Computed values

Within N12, pyrite-type tin dioxide (uniaxial [111] strain of -0.5%) is found to have a computed lowest direct bandgap of 1.169 eV. Experimentally, unstrained SnO2 (rutile, P42/mnm) has a band gap of 3.7 eV.
Within HSE, MnAl (manganese aluminum) in Pm-3m (biaxial ε∥ = -1.6%, (110) plane) is found to have a magnetization M of 1.84 μ_B/atom.
Cs₂LiAlCl₆ in Fm-3m was studied in r²SCAN (remark: doubtful), where its hole effective mass (harmonic mean over directions) equals 1.499 m_0.
PbTiF6 in Fm-3m (on the lattice of CaTiF6) was studied in HSEsol, where its lowest Γ-point phonon frequency excluding acoustic modes (imaginary reported as negative) equals -132.4 1/cm.
Within PET-OMat-S (machine-learned potential), ZrSi2 in Cmcm (-3% uniaxial strain along [100]) is found to have an average volume per atom of 16.7 A^3/atom. Experimentally, unstrained ZrSi2 (Cmcm) has a volume of 16.71 Å³/atom (diffraction).
SnGeSi₂O₈ in Cmm2 was studied in PET-MAD-S 1.6 (machine-learned potential), where its Hill-averaged shear modulus GH equals 154.1 GPa, its VRH Young's modulus equals 384.0 GPa, its Poisson's ratio (Voigt–Reuss–Hill average) equals 0.246, its longitudinal wave velocity of the polycrystalline aggregate equals 8.989 km s⁻¹, its transverse sound velocity vt of the polycrystalline aggregate equals 5.220 km s⁻¹ and its θD from elastic constants equals 823.4 K.
Na₃Ba₂CaP₂Sb in Amm2 was studied in AM05 (remark: doubtful: it includes the strain energy of another functional's geometry), where its enthalpy of formation equals -0.75 eV atom⁻¹.
Within MS0, Li₂SnO₃ (lithium stannate) in C2/c (remark: doubtful: it includes the strain energy of another functional's geometry) is found to have an enthalpy of formation of -2.00 eV atom⁻¹.
La₃Al in Pm-3m was studied in WC (remark: doubtful), where its Fermi-surface average of vF equals 3.058 10⁵ m/s.
Cs₂Sn₂Br₃Cl₂I in Amm2 was studied in GGA-PBEsol, where its enthalpy of formation equals -1.37 eV atom⁻¹.
Within r2SCAN+D3(BJ), chalcopyrite copper aluminum disulfide is found to have a static relative permittivity of 7.9. In the lab, CuAlS2 (I-42d) shows a static permittivity of 7.
Within PET-MAD-S 1.6 (machine-learned potential), HfSc₂Cu₃Al₆ in C2/m is found to have a Hill-averaged shear modulus GH of 65.97 GPa, a VRH Young's modulus of 160.8 GPa, a Γ-point frequency of the computational cell's topmost phonon branch of 386.6 1/cm, an E_mix (ref. HfCuAl₂ and ScCuAl₂, both P4/mmm) of -6.323 meV atom⁻¹, a Poisson's ratio (Voigt–Reuss–Hill average) of 0.219 and a longitudinal wave velocity of the polycrystalline aggregate of 5.827 km s⁻¹.
Within PBEsol+U, LaLuCu₂O₂Te₂ in P4mm is found to have an average volume per atom of 18.8 A^3/atom.
Within PET-OMat-S+D3(BJ) (machine-learned potential), In₄AlSb₅ in I-4m2 (remark: without LO-TO splitting) is found to have a maximum zone-center phonon frequency (no LO-TO splitting) of 303 1/cm.
GaInAsSb in Pmm2 was studied in DFT-LDA, where its average volume per atom equals 27.9 A^3/atom.
Within HSE, CsNa₂RhCl₆ in R-3 is found to have a computed Eg of 3.72 eV.